Simulation summary

C2/c ferrous metasilicate clinopyroxene, (001) slab, 5.0 Å thin film / GGA-PBE / highest spin moment of any atom: 3.436 μB
vacancy-ordered double perovskite Cs2PdI6, v_Pd⁰ defect, simulation box of 36 atoms / GGA-PBE / highest spin moment of any atom: 0.000 μB
YCrO3 (Pnma) / DFT-LDA (remark: not the ground state) / highest spin moment of any atom: 2.902 μB; vs experiment: ordered moment = 3 μB (orthorhombic perovskite, for Cr, neutron diffraction)
CeLaTe6 (Amm2) / PBE+D3(BJ) / highest spin moment of any atom: 0.564 μB
VZr2NbO8 (I-4) / LAK / highest spin moment of any atom: 1.832 μB
MoCoSi (F-43m), (110) slab, 9.7 Å thin film / RPBE / highest spin moment of any atom: 0.004 μB
LiMnAsO4 (Pnma) / PBE+U (remark: not the ground state) / highest spin moment of any atom: 4.702 μB
NaCrSe2, (11-20) film, about 8 Å thick (on the ordered crystal's own axes) / PBEsol+U / highest spin moment of any atom: 3.565 μB
half-Heusler NiMnSb (F-43m), (110) surface, 6.3 Å film / GGA-PBEsol / highest spin moment of any atom: 4.087 μB
Na2CuF4 (P21/c) / HSE06 hybrid DFT / highest spin moment of any atom: 0.810 μB
PbTiO3 (Cmm2), In substituting for Pb, under +1% of biaxial strain in the (110) plane, 16.7% In / GGA-PBE (remark: doubtful) / highest spin moment of any atom: 0.387 μB
Cr5Te3S5 (Cm) / HSE06 hybrid DFT / highest spin moment of any atom: 3.022 μB
ilmenite-type manganese metagermanate (R-3) / r2SCAN meta-GGA / highest spin moment of any atom: 4.507 μB; vs experiment: ordered moment = 4.6 μB (for Mn, 4.2 K, time-of-flight neutron powder diffraction)
GeSb2STe3, Sb_S⁰ defect in a sheet, simulation box of 28 atoms / HSE06 hybrid DFT / highest spin moment of any atom: 0.115 μB
FeNbS4 (P-6m2) / HSEsol / highest spin moment of any atom: 2.674 μB
α-quartz GeO2 (P3221), N substituting for O, 16.7% N / GGA-PBEsol (remark: doubtful) / highest spin moment of any atom: 0.310 μB
MoSSe (P-6m2), Sb_Se defect, +2% biaxial strain in the (0001) plane, 1/8 doping / r2SCAN+rVV10 / highest spin moment of any atom: 0.131 μB
chromium trichloride (CrCl3), two-dimensional structure / revPBE / highest spin moment of any atom: 2.862 μB
Ge3Si3N8 (P31c), v_N⁰ defect (next to 3 Si), simulation box of 28 atoms / revPBE / highest spin moment of any atom: 0.050 μB
KFeSe2 (C2/c) / RPBE / highest spin moment of any atom: 3.167 μB; vs experiment: ordered moment = 3 μB (powder, for Fe, neutron diffraction)
GaAl5N6 (Cm), Ga_i⁰ defect, simulation box of 36 atoms / r2SCAN meta-GGA / highest spin moment of any atom: 0.072 μB
InAlO3 (R32), N_O defect (next to 2 Al and 2 In), with 16.7% nitrogen / GGA-PBEsol (remark: doubtful) / highest spin moment of any atom: 0.483 μB
nickel orthotellurate (Ni3TeO6) (R3) / r2SCAN meta-GGA (remark: not the ground state) / highest spin moment of any atom: 1.647 μB; vs experiment: ordered moment = 2.03 μB (for Ni, neutron powder diffraction)
Fe2Co4InAl (R-3m) / GGA-PBEsol / highest spin moment of any atom: 2.732 μB
Na4CuPdF8 (P-1) / PBEsol+U / highest spin moment of any atom: 0.769 μB
CrGaS2Br2 (Pmm2), sheet, 2 layers / rev-vdW-DF2 / highest spin moment of any atom: 2.840 μB
HfTi2VO8 (P-1) / r2SCAN meta-GGA / highest spin moment of any atom: 0.801 μB
HfZrTi2O8 (P2), v_Ti⁰ defect (site 2 of 2), simulation box of 24 atoms / GGA-PBEsol / highest spin moment of any atom: 0.373 μB
chromium sulfur bromide (CrSBr) (Pmmn), two-dimensional structure, 2-layer / DFT-LDA / highest spin moment of any atom: 3.216 μB
CeAl2 (Fd-3m) / GGA-PBEsol / highest spin moment of any atom: 0.605 μB; vs experiment: ordered moment = 0.53 μB (for Ce)
Mn2CrO4 (C2/c) / r2SCAN meta-GGA / highest spin moment of any atom: 4.369 μB
Mo4SSe7 (P3m1), neutral Mo vacancy (site 2 of 4), 36-atom cell / DFT-LDA / highest spin moment of any atom: 0.000 μB